Computed values

When $\mathrm{Sn_{P}}$ in BaFe$_{2}$P$_{2}$O$_{8}$ (space group R$\bar{3}$) (12.5% Sn) is calculated with MS-B86bl, the total magnetization of the cell is 33 μ_B and the highest spin moment of any atom is 3.735 μ_B.
We ran RPA@r²SCAN on GeAs5 (space group C2/m) (remark: doubtful: it includes the strain energy of another functional's geometry) and found that its formation enthalpy is 0.17 eV atom⁻¹.
When the intermetallic Ag$_{2}$Sn(1 0 0) surface (space group I4/mmm) (9.1 Å film) is calculated with vdW-DF-cx, the near-Fermi-level density of states (DOS, window half-width ≈ 0.2 eV) is 0.338 states/eV per atom.
When Sc6Sb3AsSe2 (space group C2/m) is calculated with r²SCAN+SOC, the near-Fermi-level density of states (DOS, window half-width ≈ 0.4 eV) is 0.378 states/eV per atom.
When a (110)-oriented film of intermetallic Sc$_{2}$PdCu$_{2}$ (about 12 Å thick (on the ordered crystal's own axes)) is calculated with vdW-DF3-opt1, the electron work function is 3.95 eV.
When Cr5B2P (space group Fmmm) is calculated with rSCAN, the near-Fermi-level density of states (DOS, window half-width ≈ 0.4 eV) is 0.954 states/eV per atom.
When the (1 0 0) surface plane of HfO$_{2}$ (hafnium(IV) oxide) (space group Pmn2$_{1}$) (8.5 Å film) is calculated with r2SCAN, the VBM depth below vacuum is 5.47 eV.
When intermetallic MgIn$_{8}$ (space group I4/mmm) is calculated with r²SCAN+SOC, the calculated E$_{g}$ is 0.00 eV.
We ran PBEsol on Ga5AlN5P (space group Cm) and found that its formation enthalpy is -0.56 eV atom⁻¹.
We ran PET-MAD-S 1.6 (machine-learned potential) on beta-SrHN and found that its volume is 13.8 Å^3/atom.
We ran HSE06 on calcium scandium osmium oxide (Ca$_{2}$ScOsO$_{6}$) (space group P2$_{1}$/c) (remark: not the ground state) and found that its a is 5.448 angstrom, its unit-cell edge length b is 5.604 angstrom and its unit cell dimension c is 9.492 angstrom.
We ran PBEsol on HgGeSb$_{2}$ (space group I$\bar{4}$2d) and found that its elastic constant C$_{33}$ is 64.33 GPa, its elastic constant C$_{44}$ is 26.85 GPa and its polycrystalline Poisson's ratio ν (Hill average) is 0.314.
When the (100) surface of RbLiSe (space group P4/nmm) (6.8 Å film) is calculated with LDA (remark: doubtful: it includes the strain energy of another functional's geometry), the γ$_{surf}$ is 0.46 J m-2.
When yttrium copper aluminum germanide (Y$_{2}$Cu$_{4}$AlGe$_{3}$) (space group C222) is calculated with r2SCAN, the a is 5.674 angstrom, the unit-cell edge length b is 5.681 angstrom and the unit cell dimension c is 10.31 angstrom.
We ran LDA on the (10$\bar{1}$0) surface plane of calcium scandium selenide (CaScSe$_{2}$) (space group R$\bar{3}$m) (3.4 Å film) and found that its calculated E$_{g}$ is 0.00 eV.
When vanadium cobalt silicide (VCoSi) (space group F$\bar{4}$3m) is calculated with SevenNet-l3i5 (machine-learned potential), the volume is 13.5 Å^3/atom. Experiment gives VCoSi (Pnma) a volume of 12.23 Å³/atom (293 K, diffraction).
We ran r²SCAN+D3(BJ) on substitutional vanadium on the zirconium site in zirconium palladium silicide (ZrPdSi) (space group Pnma) (1 in 8) and found that its total magnetization of the cell is 0.942 μ_B and its highest spin moment of any atom is 1.576 μ_B.
When Ag2CuInS4 (space group I-4) is calculated with r²SCAN+SOC, the near-Fermi-level density of states (DOS, window half-width ≈ 0.4 eV) is 0.630 states/eV per atom.
We ran MGGAC on $\mathrm{P_{V}}$ (site 1 of 3) in barium vanadium oxide (Ba$_{2}$V$_{3}$O$_{9}$) (space group P2$_{1}$) (1 in 6) and found that its total magnetization of the cell is 1.986 μ_B and its highest spin moment of any atom is 1.019 μ_B.
When Fe3Si (space group P63/mmc) is calculated with PBEsol (remark: doubtful), the E$_{MCA}$ (positive: easy axis, negative: easy plane) is 0.161 meV/atom and the magnetocrystalline anisotropy energy density (positive for an easy axis) is 2.431 MJ/m³. Experiment gives Fe3Si (D0_3 (AlFe3 type), Fm-3m) a magnetic anisotropy constant of 0.0108 MJ/m³ (0 K).
We ran SOGGA on strontium vanadium oxide (SrV$_{3}$O$_{8}$) (space group C2/m) (remark: doubtful: it includes the strain energy of another functional's geometry) and found that its formation enthalpy is -2.54 eV atom⁻¹.
We ran r2SCAN on $\mathrm{Fe_{Ga}}$ in α-silver gallate (1 in 13) and found that its energy of substitution is 1.34 eV.
When the (1 0 0) surface plane of Ca$_{2}$CuO$_{3}$ (dicalcium cuprate) (space group Immm) (9.7 Å film) is calculated with HSE06, the near-Fermi-level density of states (DOS, window half-width ≈ 0.2 eV) is 0.176 states/eV per atom.
When In3GaAl2As5P (space group Cm) is calculated with PBEsol, the formation enthalpy is -0.29 eV atom⁻¹.
When the (11$\bar{2}$0) surface plane of Cr$_{2}$AlC (chromium aluminium carbide) (space group R$\bar{3}$m) (7.0 Å film) is calculated with HSE12s, the near-Fermi-level density of states (DOS, window half-width ≈ 0.2 eV) is 0.295 states/eV per atom, the spin polarization around the Fermi energy is 7.02 % and the highest spin moment of any atom is 3.058 μ_B.
When a nanosheet of titanium vanadium selenide (TiV$_{2}$Se$_{6}$) (space group C2/m) (1 layer) is calculated with LDA, the magnetic moment is 0.22 μ_B/atom.
We ran r2SCAN on $\mathrm{Cd_{In}}$ in indium gallium sulfide (InGaS$_{3}$) (space group P6$_{1}$) (1 in 6) and found that its calculated largest energy gap near the Fermi level is 2.315 eV and its calculated energy gap between occupied and unoccupied states is 0.000 eV. Experimentally, undoped InGaS3 (P61) has a band gap of 2.73 eV (imaging spectroscopic ellipsometry).
We ran r2SCAN on $\mathrm{Ag_{Cu}}^{0}$ in intermetallic AgCu$_{4}$Zn$_{8}$ (space group C2/m) (26-atom cell, from the pure elements) and found that its defect formation enthalpy ΔH$_{f}$ is 0.66 eV.
When strontium tantalum aluminum oxide (Sr$_{3}$TaAl$_{2}$O$_{9}$) (space group P$\bar{3}$m1) is calculated with r²SCAN+SOC, the near-Fermi-level density of states (DOS, window half-width ≈ 0.4 eV) is 0.344 states/eV per atom.
When $\mathrm{O_{F}}$ in zinc rhenium fluoride (ZnReF$_{6}$) (space group R$\bar{3}$) (16.7% O) is calculated with PBE0 (remark: doubtful), the calculated largest energy gap near the Fermi level is 2.700 eV.
We ran PBEsol on the VGeSb(1 0 0) surface (space group P4/nmm) (3.6 Å film) and found that its mean NN distance is 2.591 angstrom, its z$_{max}$ − z$_{min}$ of the slab's atomic positions is 1.894 angstrom and its minimum nearest-neighbour distance is 2.508 angstrom.
When Zr$_{5}$TiBSb$_{2}$ (space group Amm2) is calculated with vdW-DF-C09 (remark: doubtful: it includes the strain energy of another functional's geometry), the energy of mixing ΔE$_{mix}$ (reference states: Ti$_{6}$BSb$_{2}$ and Zr$_{6}$BSb$_{2}$, both in space group P$\bar{6}$2m) is -7.525 meV/atom.